Crystal	Symmetry	Functional	Result	measured
CrFe2CoP2	Pmc2_1	HSE06	computed least direct gap 0.46 eV	-
RbGeCl3	P21/m	HSE06	computed least direct gap 4.63 eV; computed band gap with spin-orbit coupling 4.61 eV	optical gap 3.9 eV (powder, UV-visible absorption edge)
CrV3(PO4)6	R3	HSE06	computed least direct gap 1.93 eV	-
CuTaSe3	Pnma	HSE06	computed least direct gap 0.80 eV; computed band gap with spin-orbit coupling 0.70 eV; computed least direct gap with spin-orbit coupling 0.72 eV	-
C14H17N3O3	P-1	r2SCAN+rVV10	computed least direct gap 1.57 eV	-
EuZnB5O10	P2_1/c	HSE06	computed least direct gap 3.16 eV	-
SrV3(BO3)4	P1	HSE06	computed least direct gap 1.03 eV	-
CaCu3Ru4O12	Im-3	HSE06	computed least direct gap 0.79 eV	-